Calculated properties

* Cd2Hg3STe4 in Cm, -0.8% uniaxial strain along [010]: PBEsol0+SOC theoretical electronic band gap 0.70 eV
* orthorhombic Ba2ScO3 in Immm, +1.5% [001] uniaxial strain: HISS theoretical electronic band gap 0.00 eV
* rhombohedral KNbO3, (11-20) biaxial strain, ε = -2%: HSE06 hybrid DFT theoretical electronic band gap 3.33 eV
* monoclinic Bi2STeSe in P2/m: SOGGA11-X theoretical electronic band gap 2.09 eV
* tetragonal ZnPtNi2N in P4/mmm: HSE06 hybrid DFT theoretical electronic band gap 0.00 eV
* VSi in Pnma, on the lattice of TiSi: DFT (PBEsol) theoretical electronic band gap 0.00 eV
* rhombohedral Sn3Si11 in R3m: PBE0 theoretical electronic band gap 1.23 eV
* rhombohedral K3Ag3P2 in R-3m, in the unit cell of K3Ag3As2: HSE06 hybrid DFT theoretical electronic band gap 1.86 eV
* hexagonal Pd2Ge in P-62m, -3% biaxial strain in the (0001) plane: HSE06 hybrid DFT theoretical electronic band gap 0.00 eV
* cubic Cs4K3RbTe4 in P-43m: HSE06 hybrid DFT theoretical electronic band gap 2.60 eV
* monoclinic ordered InP0.4As0.6 in Cm, at 1.5 GPa: r2SCAN0 theoretical electronic band gap 1.80 eV; vs experiment: InP0.4As0.6 (alloy, F-43m): band gap 0.79 eV (film, 77 K, photoluminescence)
* Mg4Se3O in P-43m: HSE06 hybrid DFT theoretical electronic band gap 1.96 eV
* orthorhombic Al4GaSb4As in Imm2: evGW0@r2SCAN theoretical electronic band gap 1.48 eV
* rhombohedral SrIn2P2 in R-3m: r2SCAN+D3(BJ) theoretical electronic band gap 0.63 eV
* orthorhombic B3PAsSb in Imm2, at 9 GPa: vdW-DF theoretical electronic band gap 0.75 eV
* rhombohedral CsRhSe2 in R3m: rSCAN theoretical electronic band gap 1.10 eV
* monoclinic YScC in P2/m: HSE12s theoretical electronic band gap 0.00 eV
* tetragonal Hg3SeTe2 in P-4m2: AK13 theoretical electronic band gap 0.00 eV
* BaSr2Ca2Te5 in C2/m: r2SCAN meta-GGA theoretical electronic band gap 1.98 eV
* tetragonal ordered CdS0.5Se0.5 in I41/amd, +1.5% (001) biaxial strain, out-of-plane dimension fixed: DFT-LDA theoretical electronic band gap 0.00 eV
* RbGaO2 in I-42d: HSE06 hybrid DFT theoretical electronic band gap 4.82 eV
* hexagonal KBaSb in P63/mmc: HSE06 hybrid DFT theoretical electronic band gap 0.84 eV
* Sn2S3Se in Ima2: HISS theoretical electronic band gap 1.86 eV
* trigonal TiVI6 in P-31m, in the unit cell of ZrVI6: DFT-LDA theoretical electronic band gap 0.00 eV
* half-Heusler ScPdSb: r2SCAN meta-GGA theoretical electronic band gap 0.34 eV; vs experiment: band gap 0.23 eV
* CaGeO3 perovskite in Pnma, -0.5% [001] uniaxial strain: HISS theoretical electronic band gap 4.87 eV
* tetragonal ScAg2Ga in P4/mmm: HSE12 theoretical electronic band gap 0.00 eV
* hexagonal HfTi2 in P6/mmm, in the unit cell of HfZr2: vdW-DF3-opt2 theoretical electronic band gap 0.00 eV
* Cd3Hg2Zn2Te7 in R3m: HSE06 hybrid DFT theoretical electronic band gap 0.88 eV
* trigonal Mo2CuAl9 in P312: HSE06 hybrid DFT theoretical electronic band gap 0.00 eV
* Sn3Si6C in Imm2, +3% biaxial strain in the (001) plane: rev-vdW-DF2 theoretical electronic band gap 0.00 eV
* monoclinic CaGe3S4 in Pm, +2.4% (010) biaxial strain, out-of-plane dimension fixed: r2SCAN+rVV10 (remark: doubtful: this method may have relaxed the cell to another structure than the given one) theoretical electronic band gap 0.91 eV